Computed values

Compound, Space group, Case, Theory, Volume [Å³/atom], experimental value
Zr2Te3F2, "P-1, #2", -, r2SCAN+rVV10, 25.5, -
ZnCr2Ge, "Pmmn, #59", -, r²SCAN, 14.6, -
Ga3ZnCo3, "I4mm, #107", -, r²SCAN, 12.1, -
V2FeS4, "C2/m, #12", -, r²SCAN, 16.6, -
Sn2Sb2Te5, P-3m1, -, r2SCAN+rVV10, 32.3, -
VMgYO4F2, "P-1, #2", spin-unpolarized, r²SCAN, 13.4, -
TiTa3C, P21/m, -, r²SCAN, 15.3, -
LiBC, "I4_1md, #109", -, r²SCAN, 6.8, -
Sn2Nb2Zr3Si, "Ima2, #46", -, r²SCAN, 19.9, -
CaCu5-type GdFe5, P6/mmm, -, r²SCAN, 15.1, volume 14.36 Å³/atom (diffraction)
TiO4S, "P2_1/c, #14", -, r2SCAN+U+rVV10, 12.7, -
Co4Pd6Pt4Be, I4/mmm, -, GGA-PBEsol, 13.2, -